First-principles data

Crystal; Symmetry; System; Theory; Result; experimental value
permingeatite (Cu3SbSe4); -; -; r²SCAN; "lattice parameter a 5.666 Å; lattice constant c 11.29 Å; crystal density 5.757 g/cm^3; mean nearest-neighbour distance 2.426 Å"; a = 5.649, c = 11.247 Å (polycrystal, 98.1% dense, X-ray diffraction), density 6 g/cm³ (298 K, pycnometric)
BaNbS3; #221; -; r²SCAN; "lattice parameter a 4.877 Å; crystal density 4.673 g/cm^3; mean nearest-neighbour distance 2.641 Å; minimum first-shell distance around S 2.439 Å; largest S–ligand distance in the first coordination shell 2.439 Å"; -
ZrTiCo2; Fm-3m; -0.8% biaxial strain in the (111) plane; r²SCAN; "lattice parameter a 6.193 Å; crystal density 7.187 g/cm^3; mean nearest-neighbour distance 2.671 Å; minimum first-shell distance around Zr 2.676 Å; largest Zr–ligand distance in the first coordination shell 2.700 Å; out-of-plane strain normal to (111) 0.722 %"; -
PuCoC2; Amm2; +2.25% biaxial strain in the (001) plane; GGA-PBEsol; "lattice parameter a 3.638 Å; cell parameter along the b axis 4.589 Å; lattice constant c 5.750 Å; crystal density 11.31 g/cm^3; mean nearest-neighbour distance 1.838 Å; minimum first-shell distance around Pu 2.610 Å"; -
Co3NiCu2; P4mm; +1% biaxial strain in the (001) plane; GGA-PBEsol; "lattice parameter a 2.483 Å; lattice constant c 10.48 Å; crystal density 9.313 g/cm^3; mean nearest-neighbour distance 2.436 Å; minimum first-shell distance around Cu 2.483 Å; largest Cu–ligand distance in the first coordination shell 2.530 Å"; -
Ag2Sn3GeTe6; C2/m; -; r²SCAN; "lattice parameter a 18.76 Å; cell parameter along the b axis 4.303 Å; lattice constant c 8.603 Å; crystal density 6.917 g/cm^3; mean nearest-neighbour distance 3.006 Å; β angle of the conventional unit cell 102.9 °"; -
TiCuAg3Al; Amm2; -; r²SCAN; "lattice parameter a 4.574 Å; cell parameter along the b axis 4.619 Å; lattice constant c 8.875 Å; crystal density 8.183 g/cm^3; mean nearest-neighbour distance 2.700 Å"; -
FeLa2O4; #139; -; r²SCAN; "lattice parameter a 3.849 Å; lattice constant c 12.89 Å; crystal density 6.916 g/cm^3; mean nearest-neighbour distance 2.147 Å"; -
GeSi4C; Imm2; +1.6% uniaxial strain along [010]; r²SCAN; "lattice parameter a 3.630 Å; cell parameter along the b axis 11.07 Å; lattice constant c 5.104 Å; crystal density 3.190 g/cm^3; mean nearest-neighbour distance 2.079 Å; minimum first-shell distance around Si 1.904 Å"; -
Hf6PtSn; #148; -; r²SCAN; "lattice parameter a 7.726 Å; lattice constant c 9.465 Å; crystal density 14.10 g/cm^3; mean nearest-neighbour distance 2.759 Å"; -
Cu2Se; Pn-3m; -; r²SCAN; "lattice parameter a 5.177 Å; crystal density 4.932 g/cm^3; mean nearest-neighbour distance 2.242 Å"; Cu2Se (berzelianite, Fm-3m): density 6.835 g/cm³ (X-ray)
Ba5Bi2O2; #123; -; r²SCAN; "lattice parameter a 5.391 Å; lattice constant c 10.66 Å; crystal density 6.091 g/cm^3; mean nearest-neighbour distance 2.888 Å"; -